Calculated properties

PBEsol run on HfZrSi2O8 (I-4m2, #119) finished: volume = 10.8 Å³ per atom
PBEsol run on RuGe (Pm-3m, #221) finished: volume = 13.6 Å³ per atom
PBEsol run on Ag2In2Sn (Cm, #8), -1% biaxial strain in the (100) plane finished: volume = 21.5 Å³ per atom
PBE run on Cd2In2O5 (P63/mmc) finished: volume = 15.3 Å³ per atom
GFN1-xTB (tight binding) run on boron nitride (P63/mmc, #194) finished: volume = 9.2 Å³ per atom [experiment: volume 9.04 Å³/atom (diffraction)]
GFN1-xTB (tight binding) run on GaB3N2P2 (Imm2, #44), +1.6% biaxial strain in the (010) plane finished: volume = 14.1 Å³ per atom
PBE+D3(BJ) run on Ta2MoReS8 (Cm, #8), +2.4% biaxial strain in the (100) plane finished: volume = 18.4 Å³ per atom
PBE run on fcc palladium finished: volume = 15.3 Å³ per atom [experiment: volume 14.75 Å³/atom (diffraction)]
PBE run on Fe3C2 (I4/mmm, #139) finished: volume = 9.2 Å³ per atom
LAK run on Pb3Ge5 (Cm, #8) (remark: doubtful: this method may have relaxed the cell to another structure than the given one) finished: volume = 31.6 Å³ per atom
PBEsol run on Bi2ScAlO6 (P4/mmm, #123) finished: volume = 11.8 Å³ per atom
SevenNet-0 (machine-learned potential) run on Sc3InGaN5 (I4mm), +1% uniaxial strain along [001] finished: volume = 11.5 Å³ per atom
SevenNet-l3i5 (machine-learned potential) run on BaZrS2 (R-3m, #166), +0.75% uniaxial strain along [1-100] finished: volume = 23.6 Å³ per atom
PET-MAD-S 1.6 (machine-learned potential) run on In2GaAlAs4 (Pmm2, #25), -0.8% biaxial strain in the (100) plane finished: volume = 25.3 Å³ per atom
r2SCAN run on ScInO3 (P63/mmc, #194) finished: volume = 12.8 Å³ per atom
PBE run on In2PAs (P3m1, #156) finished: volume = 28.3 Å³ per atom
PBEsol run on Pb2CO3Br2 (P4/mbm), at 5 GPa finished: volume = 17.8 Å³ per atom [experiment: Pb2CO3Br2 (P4/mbm) at ambient pressure: volume 19.67 Å³/atom (diffraction)]
GFN1-xTB (tight binding) run on Ga2PAs (P3m1), -2% biaxial strain in the (10-10) plane finished: volume = 22.6 Å³ per atom
PET-OMat-S (machine-learned potential) run on Cd4CuGaO6 (P2/m, #10), at 4.5 GPa finished: volume = 12.3 Å³ per atom
PBE run on TiVWN3 (P3m1) finished: volume = 9.5 Å³ per atom
rev-vdW-DF2 run on SnGe3Se4 (Pm) finished: volume = 24.4 Å³ per atom
PBEsol run on GaScN2 (P-3m1, #164) finished: volume = 10.3 Å³ per atom
PET-OMAD-S (machine-learned potential) run on RuSe2 (Pa-3) finished: volume = 17.2 Å³ per atom [experiment: volume 17.41 Å³/atom (diffraction)]
SevenNet-0 (machine-learned potential) run on CaCdZn6S8 (P-42m, #111) finished: volume = 22.2 Å³ per atom